NaTlO [Pnma], at 8 GPa / r2SCAN+rVV10 / computed minimum direct energy gap: 1.713 eV
MoSSe [P-3m1, trigonal] / PBE0@PBE / computed minimum direct energy gap: 2.784 eV
ilmenite-type MgGeO3 / GLLB-SC / computed minimum direct energy gap: 6.382 eV [expt.: MgGeO3 (Pbca): optical gap 5.68 eV (polycrystal, 295 K, diffuse reflectance)]
Cs2ZrF6 [P-3m1, trigonal] / revPBE / computed minimum direct energy gap: 7.118 eV
ordered Na0.5Li0.5TaO3 [Fm-3m, cubic], at p = 2.5 GPa / PBE0@PBE / computed minimum direct energy gap: 4.823 eV
Rb5PI2 [P4/mmm], at 2 GPa / r2SCAN+D4 / computed minimum direct energy gap: 1.552 eV
2H-SnS2 [P-3m1], +0.8% biaxial strain in the (0001) plane / GW (G0W0 from LDA) / computed minimum direct energy gap: 2.309 eV [expt.: unstrained SnS2 (CdI2 type, P-3m1): smallest direct gap 2.88 eV (single crystal, forbidden direct transitions, optical absorption)]
Li2BiAsF12 [P-1, triclinic] / HSE06@PBE / computed minimum direct energy gap: 4.916 eV
TiSn3S7Se [P3m1, trigonal] / HSE06 / computed minimum direct energy gap: 0.914 eV
Si2N2O [Cmc21, orthorhombic], ε_biax = -1.6% in the (001) plane / HSE06 / computed minimum direct energy gap: 6.789 eV
CsRbO [F-43m, cubic] / GW (G0W0 from PBEsol) / computed minimum direct energy gap: 3.381 eV
ordered Cd0.6Zn0.2Hg0.2Se0.2Te0.8 [C222, orthorhombic] / PBE / computed minimum direct energy gap: 0.235 eV
In5AlP3As3 [P3m1] / HSE06@PBE / computed minimum direct energy gap: 1.043 eV
In2GaN3 [P3m1, trigonal], [1-100]–[0001] shear strain: +1.5% / PBE / computed minimum direct energy gap: 0.232 eV
BiTeBr [Pnma, orthorhombic] / HSE06@PBE / computed minimum direct energy gap: 1.773 eV [expt.: BiTeBr (P3m1): smallest direct gap 0.5 eV (295 K, absorption edge)]
HfSnS2Se2, isolated sheet, uniaxial strain of +2% in the sheet plane, transverse to the shortest primitive vector, no Poisson relaxation / HSE06 / computed minimum direct energy gap: 1.218 eV
Ga2B2N3As [Pmm2, orthorhombic], at p = 2 GPa / r2SCAN+rVV10 / computed minimum direct energy gap: 1.042 eV
beta-GeTe / PBE / computed minimum direct energy gap: 0.348 eV
HfSnS4 [P-3m1, trigonal], -1.6% [11-20] uniaxial strain / rev-vdW-DF2 / computed minimum direct energy gap: 1.453 eV
SnBrI, isolated sheet / PBE / computed minimum direct energy gap: 2.638 eV
TiO2 [P42/nmc, tetragonal] / GW (G0W0 from PBE) / computed minimum direct energy gap: 3.907 eV [expt.: TiO2 (anatase, I41/amd): smallest direct gap 3.98 eV (experiment quoted from earlier work)]
GeSi5 [P3m1, trigonal], ε_biax = +1.5% in the (0001) plane / GFN1-xTB (tight binding) / computed minimum direct energy gap: 1.032 eV
BaZrSn2O7 [Imma, orthorhombic], using the BaZrGe2O7 cell parameters / HSE06@PBE / computed minimum direct energy gap: 4.793 eV
ordered Sc0.5In0.5N [P4/mmm, tetragonal], [100]–[001] shear strain: +3.38% / r2SCAN / computed minimum direct energy gap: 1.197 eV
MgZnS2 [Cm], +2.4% biaxial strain in the (001) plane / PBEsol / computed minimum direct energy gap: 2.446 eV
ordered ScIn0.5Al0.5O3 [P-6m2, hexagonal], using the Sc2GaAlO6 cell parameters / r2SCAN / computed minimum direct energy gap: 3.716 eV
YAlSe3 [R32, rhombohedral] / HSE06@PBE / computed minimum direct energy gap: 2.110 eV
InGaSe2 [R3m] / HSE06@PBE / computed minimum direct energy gap: 0.776 eV
LuYN2 [P4/mmm, tetragonal] / PBEsol (remark: doubtful: the gap is so narrow that the bands may be crossed or inverted) / computed minimum direct energy gap: 0.071 eV
ordered In0.5Ga0.5S0.5Se0.5 [P3m1, trigonal] / optB86b-vdW / computed minimum direct energy gap: 0.629 eV
ordered Si0.5Ge2.5N4 [Pm, monoclinic], ε_biax = +3% in the (001) plane / PBEsol / computed minimum direct energy gap: 2.146 eV
Cs2LiLuCl6 [R-3m, rhombohedral] / HSE06 / computed minimum direct energy gap: 6.825 eV